First-principles data

Compound & Space group & System & Method & Remark & Result & expt. \\
\hline
Cl2 Yb1 & Pnnm & with the lattice vectors of YbBr$_2$ & PBEsol & 4f levels left out & calculated energy gap 4.89 eV & - \\
L12 TiIr$_3$ & Pm$\bar{3}$m & at a pressure of 8 GPa & PET-OMat-S (machine-learned potential) & - & V/N 14.2 A^3/atom & TiIr3 (Pm-3m) at ambient pressure: volume 14.36 Å³/atom (diffraction) \\